First-principles data

- PdPtNi2GeSi (P4mm, #99): HSE06 hybrid DFT atomic volume 12.9 Å3/atom
- Pt4AgTiCu4 (Pmmm, #47): DFT (PBEsol) atomic volume 13.7 Å3/atom
- AlSb (F-43m), -3% uniaxial strain along [111]: r2SCAN meta-GGA atomic volume 29.0 Å3/atom; vs lab value: unstrained AlSb (F-43m): volume 28.86 Å³/atom (diffraction)
- Ga2B5N6P (R3m, #160): DFT-LDA atomic volume 8.1 Å3/atom
- BeHg3TeS3 (R3m, #160), -1.6% uniaxial strain along [1-100]: HSE06 hybrid DFT atomic volume 24.5 Å3/atom
- MnPd2Cu (Fm-3m): DFT-LDA atomic volume 13.1 Å3/atom
- Li2BaSiS4 (I-42m, #121): optB86b-vdW atomic volume 21.6 Å3/atom
- TiSi3O8 (Cmmm, #65): DFT (PBEsol) atomic volume 8.5 Å3/atom